Calculated properties

At the r2SCAN+rVV10 level, cubic SiGe(110) covered by α-Pt2Si(112) (remark: this method failed a lab check: work of separation) shows an ideal work of separation (W_sep) of 2.76 J/m^2.
At the r2SCAN+rVV10 with HSE06 band edges level, Cmcm NiB(010) on Pmn21 Cu2ZnSiS4(010) (remark: this method failed a lab check: a barrier's change between two metals on one substrate) shows a Schottky barrier height for electrons of 1.94 eV and a Schottky barrier height for holes of 0.764 eV.
According to HSE06 with r2SCAN's spin-orbit shift, BiTeBr on ZrSeS has a theoretical band gap Eg of ZrSeS of 1.38 eV and a theoretical band gap Eg of BiTeBr of 1.41 eV.
According to r2SCAN+rVV10 with HSE06 band edges, P-3m1 BaMg2Sb2(10-11) on R3c BiFeO3(11-20) has a valence-band offset (BaMg2Sb2 minus BiFeO3) of 2.47 eV and a conduction-band offset (BaMg2Sb2 minus BiFeO3) of 0.258 eV.
According to r2SCAN+rVV10 with HSE06 band edges, Fm-3m HfC(100) on P21/c Ba3As14(001) (remark: this method failed a lab check: a barrier's change between two metals on one substrate) has a Schottky barrier height for electrons of 0.452 eV and a Schottky barrier height for holes of 1.31 eV.
At the r2SCAN+rVV10 with HSE06 band edges level, an orthorhombic BiVO4(010)/pyrochlore Ca2Ta2O7(100) stack shows a valence-band offset (BiVO4 minus Ca2Ta2O7) of -0.431 eV and a conduction-band offset (BiVO4 minus Ca2Ta2O7) of -0.593 eV.
At the r2SCAN+rVV10 level, trigonal SiO2(01-11) covered by tetragonal InGaAs2(100) [zincblende (110)] shows a smallest cross-interface atomic separation of 1.80 Å.
Experimentally, Te3Zr (P21/m) has a volume of 28.95 Å³/atom (293 K, diffraction). At the r2SCAN+rVV10 level, Te3Zr (space group P21/m) shows a V/N of 30 Å³ per atom.
According to r2SCAN+rVV10, cubic SrF2(110) covered by fcc Au(110), fit 4 (remark: this method failed a lab check: work of separation) has an ideal work of separation (W_sep) of 0.477 J/m^2.
According to r2SCAN+rVV10 with HSE06 band edges, a hexagonal ZnO(11-20)/tetragonal CuBSe2(101) stack has a valence-band offset (ZnO minus CuBSe2) of -1.90 eV and a conduction-band offset (ZnO minus CuBSe2) of -1.72 eV.
At the r2SCAN+rVV10 level, tetragonal SnO2(101) covered by orthorhombic Te2SO7(110) shows an ideal work of separation (W_sep) of 1.18 J/m^2, a smallest cross-interface atomic separation of 2.02 Å and an interfacial dipole energy of 0.105 eV.
Measurements on TiN on HfO2 (monoclinic) find a Schottky barrier for electrons of 2 eV (film, XPS and XAS). According to r2SCAN+rVV10 with HSE06 band edges, TiN(001) on HfO2(100) (polar orthorhombic hafnia structure) has a Schottky barrier height for electrons of 1.58 eV.
At the r2SCAN+rVV10 level, rock-salt KH(100) covered by bcc K(100) (remark: this method failed a lab check: work of separation) shows an ideal work of separation (W_sep) of 0.108 J/m^2.
According to r2SCAN+rVV10 with HSE06 band edges, a tetragonal InGaAs2(100) [zincblende (110)]/tetragonal Cu2HgSiTe4(001) stack has a valence-band offset (InGaAs2 minus Cu2HgSiTe4) of -0.208 eV and a conduction-band offset (InGaAs2 minus Cu2HgSiTe4) of -0.343 eV.
At the r2SCAN+rVV10 level, Pa-3 RuSe2(100) on I-4 ZnIn2Te4(100) shows an ideal work of separation (W_sep) of 0.747 J/m^2, a smallest cross-interface atomic separation of 2.54 Å and an interfacial dipole energy of -0.300 eV.
At the r2SCAN+rVV10 level, R-3 ZnSnF6(01-12) on R-3m Sr3P2O8(01-12) shows an ideal work of separation (W_sep) of 0.864 J/m^2, a smallest cross-interface atomic separation of 1.88 Å and an interfacial dipole energy of 1.90 eV.
According to DFT-r2SCAN, Co3Ir2 (space group C2/m) has a V/N of 12 Å³ per atom.
According to r2SCAN+rVV10 with HSE06 band edges, the Mo0.75W0.25S2/PtSTe vdW heterojunction (remark: this method failed a lab check: barrier for holes) has a valence-band offset (PtSTe minus Mo0.75W0.25S2) of 1.09 eV.
According to r2SCAN+rVV10 with HSE06 band edges, the Mo0.5W0.5Te2/PtSSe vdW heterojunction (remark: this method failed a lab check: barrier for holes) has a valence-band offset (PtSSe minus Mo0.5W0.5Te2) of -1.07 eV.
According to r2SCAN+rVV10 with HSE06 band edges, F-43m HoAuSn(110) on P-4m2 AlGaAs2(112) [zincblende (110)] (remark: 4f levels left out) has a valence-band offset (HoAuSn minus AlGaAs2) of 1.05 eV and a conduction-band offset (HoAuSn minus AlGaAs2) of -0.663 eV.
At the r2SCAN+rVV10 level, tetragonal CuBSe2(110) covered by orthorhombic FeSe2(010) shows an ideal work of separation (W_sep) of 1.48 J/m^2, a smallest cross-interface atomic separation of 2.08 Å and an interfacial dipole energy of 0.0155 eV.
At the r2SCAN+rVV10 level, Fm-3m Cu(110) on Pmc21 AlGaN2(100) [wurtzite (11-20)], fit 3 shows a smallest cross-interface atomic separation of 1.98 Å and an interfacial dipole energy of -0.132 eV.
At the r2SCAN+rVV10 level, rhombohedral InBO3(10-11) covered by orthorhombic Cu3Sn(100) shows a smallest cross-interface atomic separation of 2.01 Å and an interfacial dipole energy of 0.0797 eV.
According to r2SCAN+rVV10, L12 VRh3(100) covered by cubic Nb3Ge(100) has an ideal work of separation (W_sep) of 5.11 J/m^2, a smallest cross-interface atomic separation of 2.50 Å and a work function of Nb3Ge minus that of VRh3 of -0.944 eV.